First-principles data

* SiGe (Pmma, orthorhombic), -1% biaxial strain in the (010) plane: PET-OMAD-S (machine-learned potential) cell volume per atom 21 Å³ per atom
* Pb₂MoWO₈ (I4̄, tetragonal), -3% uniaxial strain along [110]: HSE06@PBE calculated direct gap Eg,dir 4.050 eV
* CdSnBr₆ (R3, rhombohedral): PBE+D3(BJ) minimum optical phonon frequency ω_min at the Γ point (imaginary modes negative) 43.36 1/cm, average high-frequency dielectric constant 4.280, static refractive index n(0) averaged over directions 2.069
* Ca₃ZrSn₂O₉ (Cmmm, orthorhombic): MACE-MPA-0 (machine-learned potential) (remark: without LO-TO splitting) highest optical phonon frequency at Γ 801 1/cm
* rock-salt ytterbium(II) telluride: PBE+SOC calculated E_gap 0.0 eV; vs experimental value: band gap = 1.8 eV (rock salt)
* cubic tungstic oxide, -1% biaxial strain in the (001) plane: GGA-PBE cell volume per atom 14 Å³ per atom; vs experimental value: unstrained WO3 (P21/c): volume = 13.22 Å³/atom (diffraction)
* W₃MoTe₈ (P6̄m2, hexagonal): GLLB-SC direction-averaged hole mass mh (harmonic mean) 0.492 mₑ
* Ruddlesden–Popper Sr₃Co₂O₅Cl₂, -1% biaxial strain in the (001) plane: GGA-PBEsol unit-cell edge length a 3.763 Å, lattice parameter c 24.52 Å, density ρ 5.085 g/cc, ⟨dNN⟩ 2.220 Å, shortest Co–X distance (X in the first shell) 1.836 Å, d_max from Co to its first coordination shell 1.899 Å; vs experimental value: unstrained Sr3Co2O5Cl2 (I4/mmm): a = 3.914, c = 24.01 Å (diffraction)
* rock-salt vanadium(III) nitride (Fm3̄m, cubic): GGA-PBEsol cell volume per atom 8 Å³ per atom; vs experimental value: volume = 8.79 Å³/atom (diffraction)
* Au₂PbP₂ (Cmcm, orthorhombic), -1.5% biaxial strain in the (010) plane: GGA-PBE d_max from P to its first coordination shell 2.376 Å, (010) out-of-plane strain 0.777 %
* Ni₃PtSeTe₃ (P3m1, trigonal): GGA-PBE (remark: doubtful) N(E) within ~0.2 eV of EF 0.541 states/eV per atom
* MgSb₂O₆ (magnesium antimonate) (Cmmm, orthorhombic): HSE calculated E_gap 2.2 eV; vs experimental value: MgSb2O6 (P42/mnm): optical gap = 4.3 eV (powder, optical)